Calculated properties

Q: What does HSE06@PBE give for Na2HgO2 (I4/mmm) (+1.2% shear strain between [100] and [001])?
A: The calculated band gap is 3.19 eV.

Q: What does PET-OMat-S (machine-learned potential) give for In2Cu3Ag3 (Pmm2, #25)?
A: The shear modulus (Hill average) is 32.04 GPa, the Young's modulus (Hill average) is 85.60 GPa, the Poisson's ratio (Hill average) is 0.336, the longitudinal speed of sound in a polycrystal is 3.744 km/s, the transverse speed of sound in a polycrystal is 1.861 km/s and the elastic Debye temperature is 243.3 K.

Q: What does BLYP give for a free-standing 2D crystal of lead dibromide (in-plane ε_xx = ε_yy = +4.8%)?
A: The energy relative to the unstrained cell is 17.56 meV/atom and the mean in-plane stress, positive in tension is 0.826 N/m.

Task: estimate the DFT-LDA result for LiAg2Sn (P4/mmm).
Answer: calculated band gap 0.00 eV

Q: What does r2SCAN+SOC give for stannous oxide (Fm-3m, #225) (remark: doubtful: it includes the strain energy of another functional's geometry)?
A: The energy relative to the P4/nmm structure is 613.0 meV/atom.

Q: What does GGA-PBE give for Zn2SSe (P-4m2)?
A: The lowest optical phonon at the zone centre (negative if imaginary) is 69.58 cm⁻¹.

Q: What does GGA-PBEsol give for InScY2N4 (I4/mmm, #139) (remark: doubtful: it includes the strain energy of another functional's geometry)?
A: The energy of formation is -1.35 eV per atom.

Task: estimate the GGA-PBEsol result for ordered AlP0.8As0.2 (I-4, #82) ((001)-plane biaxial strain: -3%, cell clamped out of plane).
Answer: hole mass (harmonic mean over directions) 0.340 m_e, energy relative to the unstrained cell 23.77 meV/atom and mean in-plane stress, positive in tension -6.369 GPa

Q: What does HSE06@PBE give for ordered Zn0.75Cd0.25F2 (Pm-3m, #221)?
A: The calculated smallest direct gap is 5.241 eV.

Task: estimate the EAM (force field) result for Fe4Pd2PtNi (C2/m) (remark: without LO-TO splitting).
Answer: top optical phonon 268 cm⁻¹

Task: estimate the GGA-PBE result for In3P2As (C222, #21) (+0.5% axial strain in the [010] direction).
Answer: energy relative to the unstrained cell 0.114 meV/atom and uniaxial stress, positive in tension 0.263 GPa

Q: What does SevenNet-0 (machine-learned potential) give for CaMg2Bi2 (P-3m1) (-4.5% uniaxial strain along [11-20]) (remark: without LO-TO splitting)?
A: The top optical phonon is 193 cm⁻¹.

Task: estimate the PET-OMat-S (machine-learned potential) result for RuCoPtAl3 (P4mm) (remark: without LO-TO splitting).
Answer: top optical phonon 380 cm⁻¹

Q: What does GGA-PBEsol give for InGaPAs (Pm) (+1.2% biaxial strain in the (100) plane)?
A: The longest distance from In to its first shell of neighbours is 2.637 Å and the strain normal to the (100) plane is -1.232 %.

Task: estimate the r²SCAN result for In2Ga3AlAs6 (P3m1).
Answer: density 5.139 g/cm³, mean distance to the nearest neighbour 2.486 Å, lattice constant a 4.098 Å, lattice constant c 20.34 Å and mean distance from the As site to its 4 nearest neighbours 2.522 Å

Task: estimate the GGA-PBE result for a free-standing 2D crystal of PtSnSe4 (in-plane uniaxial ε = +2.4%, ⊥ shortest lattice translation).
Answer: transverse strain in the plane -0.456 %

Task: estimate the GW (G0W0@PBE) result for magnesium phosphide (Pn-3m, #224).
Answer: calculated smallest direct gap 1.835 eV
As measured, Mg3P2 (Ia-3) has a band gap of 1.6 eV (approximate value).

Task: estimate the MACE-MPA-0 (machine-learned potential) result for Ca2ZrSnO6 (Fm-3m).
Answer: volume 13.9 Å³ per atom

Q: What does GGA-PBE give for NbTaCN (P3m1, #156) (-1.2% (0001) biaxial strain)?
A: The calculated band gap is 0.00 eV.

Task: estimate the GGA-PBE result for BAlPSb (P3m1, #156).
Answer: lowest optical phonon at the zone centre (negative if imaginary) 89.71 cm⁻¹

Task: estimate the GGA-PBEsol result for Re (Fm-3m).
Answer: elastic constant C44 231.7 GPa, Poisson's ratio (Hill average) 0.286, longitudinal speed of sound in a polycrystal 5.546 km/s, transverse speed of sound in a polycrystal 3.034 km/s and elastic Debye temperature 412.1 K
In the lab, Re (P63/mmc) shows a longitudinal speed of sound of 5.3 km/s (polycrystal) and a transverse speed of sound of 2.89 km/s (polycrystal). In the lab, Re (hcp, P63/mmc) shows a Poisson's ratio of 0.296 and a Debye temperature of 421 K (from elastic constants).

Q: What does PET-MAD-S 1.6 (machine-learned potential) give for WMoN2 (P-6m2) (-2% biaxial strain in the (0001) plane)?
A: The volume is 9.8 Å³ per atom.

Task: estimate the GGA-PBE result for WSnO5 (I4mm, #107) (remark: doubtful).
Answer: mean electron mass 1.40 electron masses

Task: estimate the GGA-PBEsol result for MgSc2HfO6 (Imm2).
Answer: mean electron mass 0.79 electron masses

Q: What does GGA-PBE give for InGaNAs (P3m1) (+3.6% uniaxial strain along [1-100])?
A: The density of states at the Fermi level is 0.342 states/eV per atom.

Q: What does revTPSS give for Nb2W2ZrHf (Imm2, #44)?
A: The density of states within about 0.2 eV of the Fermi level is 0.902 states/eV per atom.

Q: What does GGA-PBEsol give for Pb2SiSe4 (P2_1/c, #14)?
A: The lattice constant a is 8.461 Å, the lattice constant b is 7.137 Å, the lattice constant c is 13.59 Å, the density is 6.453 g/cm³, the mean distance to the nearest neighbour is 2.469 Å and the β of the conventional cell is 107.9 °.
Measurements on Pb2SiSe4 (P21/c) find a = 8.567, b = 7.074, c = 13.616 Å (diffraction, on the paper's own axes).

Q: What does GGA-PBEsol give for Mo5B6 (Cmmm, #65) (+1.5% (001) biaxial strain)?
A: The density of states within about 0.4 eV of the Fermi level is 0.402 states/eV per atom, the energy relative to the unstrained cell is 8.360 meV/atom and the mean in-plane stress, positive in tension is 8.985 GPa.

Task: estimate the GGA-PBEsol result for GaInS3 (R-3, #148) (remark: doubtful: it includes the strain energy of another functional's geometry).
Answer: energy of formation -0.55 eV per atom

Task: estimate the GLLB-SC result for 2H-gallium(II) sulfide.
Answer: calculated smallest direct gap 2.838 eV
When it is measured, the smallest direct gap is 3.05 eV.

Q: What does GFN1-xTB (tight binding) give for NiCo3Si4 (R3, #146) (uniaxial [1-100] strain of +3%, laterally clamped)?
A: The energy relative to the unstrained cell is 7.719 meV/atom and the uniaxial stress, positive in tension is 6.468 GPa.

Q: What does GGA-PBEsol give for Zn3MgS3Te (P3m1, #156)?
A: The calculated smallest direct gap is 0.316 eV.